Calculated properties

Experiment gives CdTiO3 (Pnma) a band gap of 2.8 eV (powder, diffuse reflectance). We ran PBEsol+U on CdTiO3 [Imma] and found that its calculated smallest direct gap is 2.397 eV.